Formula  Space group  System  Method  Remark  Result  measured
Pb2Zn4S5Se  R3m  lattice fixed to that of Hg2Zn4S5Se  PET-MAD-S 1.6 (machine-learned potential)  without LO-TO splitting  ω_max(Γ) 382 cm^-1  -
VPd2Zn  Fmmm  -  PET-OMat-S (machine-learned potential)  -  ΔH_f -0.31 eV/atom  -
SrSnP  P4/nmm  -  OFR2  -  computed energy band gap 0.00 eV  band gap 0 eV (a metal, no gap)
Rb2HfCl2I4  C2/m  -  HSE  -  ΔH_f -1.65 eV/atom  -
K2GeBr4  C2/m  lattice fixed to that of K2SnBr4  rev-vdW-DF2  doubtful: it relaxed to a cell whose proportions differ from the given one's by over 8%; without LO-TO splitting  ω_max(Γ) 139 cm^-1  -
Cs2PuBr6  P-3m1  -  GGA-PBEsol  -  Debye temperature derived from elastic moduli 101.6 K  -
W2RuIr  I4/mmm  -  GGA-PBEsol  -  Debye temperature derived from elastic moduli 409.4 K  -
stannous telluride  Cmc21  -  SCAN+rVV10  -  cell volume per atom 32.1 Å^3/atom  SnTe (Fm-3m): volume 31.45 Å³/atom (diffraction)
RbAgAsCl6  C2  on the lattice of KAgAsCl6  r²SCAN  without LO-TO splitting  ω_max(Γ) 302 cm^-1  -
cesium hexafluoroaurate(V)  R-3m  biaxially strained by +0.5% in the (0001) plane  HSE  without LO-TO splitting  ω_max(Γ) 641 cm^-1  unstrained CsAuF6 (R-3): highest zone-centre phonon 640 cm⁻¹ (powder, infrared absorption)
InGaBi2S2  Cm  [001], [010] shear strain component = +2.25%  r2SCAN+D3(BJ)  -  mean distance to the closest neighbouring atom 2.541 Å; shortest center-to-vertex distance in the Ga coordination polyhedron 2.365 Å; longest center-to-vertex distance in the Ga coordination polyhedron 2.694 Å  -
Cd5S2SeTe2  R3m  -  r²SCAN  -  calculated density 5.349 g/cc; mean distance to the closest neighbouring atom 2.647 Å; unit-cell edge length a 4.387 Å; cell length c 53.68 Å; average of the 4 shortest interatomic distances from the Cd site 2.691 Å  -
ZnBi2ZrO6  R3  -  r2SCAN+D3(BJ)-ATM  -  lowest zone-center optical phonon frequency (negative if imaginary) 77.58 cm^-1; mean electronic dielectric constant ε_∞ 5.531; directionally averaged long-wavelength refractive index 2.352; optical birefringence (extraordinary minus ordinary) -0.089  -
Hf3InN  Pm-3m  lattice fixed to that of Ti3InN  GGA-PBEsol  without LO-TO splitting  ω_max(Γ) 703 cm^-1  -
PbZnSSe  P63mc  -  DFT-LDA  -  compression modulus 48 GPa  -
monoclinic indium digermanate  -  -  MACE-MPA-0 (machine-learned potential)  doubtful: the result may have an error that comes from the set-up or the analysis  lowest zone-center optical phonon frequency (negative if imaginary) -34.38 cm^-1  -